First-principles data

1. BaZrO₃ (#140), Ge substituting for O (4-fold site), substitution level 1/24: revM11 calculated gap between filled and empty levels 6.697 eV, net spin moment of the cell 2 μB, largest spin moment on one atom 0.695 μB
2. Cu₆SnO₈ (#225), neutral Cu self-interstitial, 30-atom supercell: HSE12s (remark: doubtful: the run may have ended in a false, metastable or unconverged electronic or spin state) density of states within about 0.4 eV of the Fermi level 0.363 states/eV per atom
3. SnPtO4 (C2/m), sheet, 1 layer: DFT (LDA) ionization energy 7.76 eV
4. MnAgAl₂(1 1 0) surface (#123), t_film = 5.9 Å: DFT-HSE06 work function 4.52 eV
5. AgSbS₂(0 0 1) surface (#13), t_film = 5.4 Å: DFT-r2SCAN surface energy 0.20 J/m2
6. SrAlSiH(11-20) surface (#156), t_film = 12.6 Å: DFT-PBEsol calculated band gap 0.55 eV; vs lab value: bulk SrAlSiH (P3m1): band gap = 0.63 eV (powder, optical absorption)
7. ordered Ba₀.₈₇₅Ca₀.₁₂₅ (#225), neutral vacant Ba site (next to 10 Ba and 2 Ca), 32-atom supercell: DFT-PBEsol density of states within about 0.4 eV of the Fermi level 1.707 states/eV per atom
8. Si₅C (#10), Sb substituting for Si (site 3 of 5), substitution level 1/20: r2SCAN+SOC density of states within about 0.4 eV of the Fermi level 0.101 states/eV per atom
9. NiGaSn (#216), neutral vacant Ni site, 24-atom supercell, referenced to the pure elements: DFT-HSE06 (remark: doubtful: it includes the strain energy of another functional's geometry) formation energy 1.33 eV
10. ScPdZn₄ (#216), neutral Sc-on-Zn antisite, 24-atom supercell, referenced to the pure elements: DFT-PBEsol formation energy 1.09 eV
11. Cd2Zn3S5 (C2), (100) surface, 17.6 Å film: DFT-HSE06 mean distance to the nearest neighbour 2.348 Å, distance between the film's outermost nuclei 17.13 Å, shortest distance between two atoms 2.156 Å
12. Th₂Al₂C₃(0 1 0) surface (#58), t_film = 17.3 Å: DFT-PBEsol work function 3.30 eV
13. MgTa2O6 (P42/mnm), Sc substituting for Ta, 1 in 8: DFT (LDA) (remark: doubtful: the moment doesn't fit the electron count, so bands are partly filled on this k-mesh) calculated widest gap near the Fermi level 3.041 eV, calculated gap between filled and empty levels 0.000 eV; vs lab value: MgTa2O6 (P42/mnm): optical gap = 4.28 eV (at an unstated temperature, from the absorption edge in transmission, on a single crystal)
14. CaMgGa2 (Fm-3m), (110) surface, 4.9 Å film: MS2 surface energy 0.67 J/m2
15. CoPt₉Pd₂ (#123), Ni substituting for Co, substitution level 1/4: vdW-DF2 (remark: not the ground state) density of states within about 0.4 eV of the Fermi level 1.436 states/eV per atom, spin polarisation near the Fermi level -12.37 %, largest spin moment on one atom 1.934 μB
16. Al2B3N5 (Imm2), Ge substituting for B (site 2 of 2), 1 in 15: MACE-MPA-0 (machine-learned potential) substitution energy 2.79 eV
17. ordered In₀.₆Ga₀.₄As₀.₈Sb₀.₂(0 1 0) surface (#8), t_film = 8.5 Å: DFT (LDA) electron affinity 4.07 eV
18. YScAg4 (Cmmm), neutral Sc-on-Ag antisite (next to 5 Ag, 3 Sc and 2 Y), 36-atom cell: DFT-r2SCAN mean outward shift of the defect site's first shell of neighbours 0.062 Å, largest shift of a host atom 0.274 Å
19. Sr₂MnAsO₆ (#87): DFT-PBEsol lattice constant a 5.392 Å, lattice constant c 7.716 Å
20. La2RuSi (R3m): DFT-HSE06 density of states within about 0.2 eV of the Fermi level 0.679 states/eV per atom, mean Fermi velocity 2.898 10⁵ m/s
21. PtSe2 (R-3m): r2SCAN+rVV10 volume 22.0 Å³/atom; vs lab value: PtSe2 (P-3m1): volume = 20.18 Å³/atom (diffraction)
22. BiSbSSe₂ (#10): r2SCAN+D3(BJ) volume 27.1 Å³/atom
23. MgCd₂Se₃(1 1 0) surface (#12), t_film = 11.2 Å: DFT (LDA) electron affinity 4.51 eV
24. TaMo(0 1 0) surface (#12), t_film = 4.5 Å: DFT-r2SCAN work function 4.55 eV
25. Rb₂SrSe₂O₈ (#166): DFT-r2SCAN mean electron effective mass 0.52 m_e
26. GeSi2 (I41/amd), (101) surface, 15.2 Å film, hydrogen-capped: DFT-PBEsol ionization energy 4.49 eV
27. Au₆Cu₅(0 0 1) surface (#71), t_film = 5.9 Å: DFT-PBEsol (remark: doubtful) work function 5.08 eV
28. ordered InP₀.₂₅As₀.₅Sb₀.₂₅ (#111), neutral Sb-on-As antisite, 32-atom supercell, referenced to the pure elements: DFT (LDA) (remark: doubtful: it includes the strain energy of another functional's geometry) formation energy 0.13 eV
29. HfPtSe3Te (C2/m), sheet, 1 layer: r2SCAN+D3(BJ) cleavage energy 0.36 J/m2
30. MgB₂C₂(0 0 1) surface (#58), t_film = 9.7 Å: mBEEF (remark: doubtful: it includes the strain energy of another functional's geometry) surface energy 2.57 J/m2
31. MnTi₃C₂As₂ (#156), N substituting for C (next to 3 Mn and 3 Ti), substitution level 1/8: DFT-r2SCAN density of states within about 0.4 eV of the Fermi level 0.393 states/eV per atom, spin polarisation near the Fermi level -13.66 %, net spin moment of the cell 8.078 μB, largest spin moment on one atom 2.582 μB
32. V₅Al₃(1 0 0) surface (#139), t_film = 9.1 Å: r2SCAN+D3(BJ)-ATM density of states within about 0.2 eV of the Fermi level 0.816 states/eV per atom